When trigonal In$_{5}$AlP$_{4}$As$_{2}$ (P3m1, #156) (biaxially strained by +1.6% in the (0001) plane) is calculated with r2SCAN, the cell volume per atom is 26.3 Å3/atom.

When TlSe-type InGaTe2 (I4/mcm) (+1% biaxial strain in the (110) plane) is calculated with PBEsol, the cell volume per atom is 28.9 Å3/atom.

When Hf4InC2As (P-6m2) is calculated with LDA, the cell volume per atom is 16.0 Å3/atom.

When tetragonal Ti$_{2}$NbAl$_{5}$ (I4/mmm, #139) is calculated with PBEsol, the cell volume per atom is 15.7 Å3/atom.

We ran r2SCAN on tetragonal Cd$_{2}$SnGeAs$_{4}$ (I$\bar{4}$2m, #121) and found that its cell volume per atom is 26.8 Å3/atom.

When TaO2 (P-3m1) is calculated with rVV10, the cell volume per atom is 12.8 Å3/atom. Measurements on TaO2 (I41/a) find a volume of 11.31 Å³/atom (diffraction).

When orthorhombic Ti$_{2}$TaN$_{3}$ (Immm, #71) is calculated with r2SCAN, the cell volume per atom is 9.9 Å3/atom.

When orthorhombic ordered LaZn$_{0.5}$Cd$_{0.5}$ (Pmm2, #25) is calculated with SOGGA, the cell volume per atom is 25.5 Å3/atom.

When rhombohedral ZnAl$_{4}$As$_{4}$S (R3m, #160) (biaxially strained by +1.6% in the (0001) plane) is calculated with PET-OMat-S (machine-learned potential), the cell volume per atom is 23.5 Å3/atom.

When hexagonal Mg$_{6}$SeS$_{5}$ (P$\bar{6}$2m, #189) is calculated with HSE06, the cell volume per atom is 18.1 Å3/atom.

When trigonal HfSn$_{2}$O$_{6}$ (P$\bar{3}$1m, #162) is calculated with LC-ωPBE, the cell volume per atom is 11.9 Å3/atom.

We ran r2SCAN-L on RuPdGe2 (P4/mmm) and found that its cell volume per atom is 14.9 Å3/atom.

When CsBrF6 (R-3m) is calculated with LDA, the cell volume per atom is 15.5 Å3/atom. Experiment gives CsBrF6 (R-3) a volume of 17.48 Å³/atom (diffraction).

We ran PBEsol on tetragonal AcZn$_{2}$PN$_{4}$ (I$\bar{4}$2m, #121) and found that its cell volume per atom is 12.3 Å3/atom.

We ran PET-MAD-S 1.6 (machine-learned potential) on ScGaN2 (Cm) and found that its cell volume per atom is 12.5 Å3/atom.

We ran r2SCAN on tetragonal Ti$_{3}$Ru$_{2}$Au (P4/mmm, #123) and found that its cell volume per atom is 15.3 Å3/atom.